compound & symmetry & case & theory & remark & formation enthalpy [eV/atom] & expt. \\
\hline
rhombohedral Nb$_3$Mo$_3$CoAg & R3, rhombohedral & - & MACE-MPA-0 (machine-learned potential) & - & 0.14 & - \\
tetragonal TlAgI$_2$ & P4/mmm, tetragonal & - & DFT (PBEsol) & - & -0.34 & - \\
L10 CoPt & - & - & LAK & doubtful: it includes the strain energy of another functional's geometry & -0.22 & - \\
hexagonal Ir$_9$Ni$_3$C$_5$ & P$\bar{6}$2m, hexagonal & - & DFT (PBE) & - & 0.56 & - \\
orthorhombic PbSi$_3$C$_2$Ge$_2$ & Cmm2, orthorhombic & - & PET-MAD-S 1.6 (machine-learned potential) & - & 0.46 & - \\
monoclinic In$_3$Li$_5$O$_4$ & Pm, monoclinic & - & DFT (PBE) & - & -1.25 & - \\
ZnBC & P-6m2 & - & rev-vdW-DF2 & doubtful: it includes the strain energy of another functional's geometry & 0.23 & - \\
monoclinic TiWO$_5$ & Pm, monoclinic & - & RPBE & - & -2.41 & - \\
orthorhombic NbNF & Cmmm, orthorhombic & - & DFT (r2SCAN) & doubtful: it includes the strain energy of another functional's geometry & -1.60 & - \\
TaWCrAsP2 & Cm & - & DFT (PBE) & doubtful: it includes the strain energy of another functional's geometry & -0.37 & - \\
orthorhombic RuNbO$_4$ & Cmmm, orthorhombic & - & DFT (PBE) & - & -1.79 & - \\
In4Se3S & P3m1 & P3m1 order with 0% unlike pairs & optB88-vdW & - & -0.58 & - \\
hexagonal MgB$_2$ & - & - & MACE-MPA-0 (machine-learned potential) & - & -0.14 & formation enthalpy = -55.66 kJ/mol (calorimetry) \\
tetragonal MoCrAl & I4mm, tetragonal & - & PET-OMat-S (machine-learned potential) & - & -0.11 & - \\
trigonal LuCu$_2$InO$_4$ & P$\bar{3}$m1, trigonal & - & r²SCAN+D3(BJ) & - & -1.95 & - \\
Ga4N2PAs & I-42m & - & DFT (r2SCAN) & - & -0.28 & - \\
rhombohedral CaCo$_2$B$_2$O$_7$ & R3c, rhombohedral & - & PBE+U & - & -2.27 & - \\
Sr2NiWS6 & Fm-3m & - & PET-OMat-S (machine-learned potential) & - & -0.85 & - \\
orthorhombic GeS & Pnma, orthorhombic & - & DFT (PBE) & doubtful: it includes the strain energy of another functional's geometry & -0.28 & formation enthalpy = -69 kJ/mol (orthorhombic) \\
rhombohedral YIn$_2$AlO$_6$ & R3, rhombohedral & - & DFT (LDA) & doubtful: it includes the strain energy of another functional's geometry & -2.77 & - \\
hexagonal PdNi & P$\bar{6}$m2, hexagonal & - & PET-OMat-S (machine-learned potential) & - & 0.08 & - \\
cubic Ba$_4$Sb$_3$ & I$\bar{4}$3d, cubic & - & DFT (LDA) & doubtful: it includes the strain energy of another functional's geometry & -1.06 & - \\
tetragonal HfZrO$_4$ & I4$_1$/a, tetragonal & - & SevenNet-l3i5 (machine-learned potential) & - & -3.40 & - \\
hexagonal Pd$_2$Ge & P6$_3$/mmc, hexagonal & - & PET-MAD-S 1.6 (machine-learned potential) & - & -0.41 & - \\
tetragonal Gd$_2$CoIn$_8$ & P4/mmm, tetragonal & - & PBE+U & - & -0.31 & - \\
monoclinic Pt$_3$NiSi$_4$ & Pm, monoclinic & - & LAK & doubtful: it includes the strain energy of another functional's geometry & -0.53 & - \\
marcasite-type RuSb$_2$ & - & - & DFT (PBE) & - & -0.21 & formation enthalpy = -50.39 kJ/mol (powder, high-temperature direct synthesis calorimetry) \\
tetragonal YSc$_2$InN$_4$ & I$\bar{4}$m2, tetragonal & - & DFT (PBEsol) & - & -1.39 & - \\
CoPd3SiGe3 & Pm & - & MACE-MPA-0 (machine-learned potential) & - & -0.42 & - \\
rutile MnO$_2$ & - & - & DFT (PBE) & not the ground state & -1.73 & formation enthalpy = -520.03 kJ/mol (pyrolusite, β) \\
monoclinic Ti$_3$NbO$_8$ & P2/m, monoclinic & - & DFT (r2SCAN) & - & -3.19 & - \\
HfNiAl & P-62m & - & WC & doubtful: it includes the strain energy of another functional's geometry & -0.66 & - \\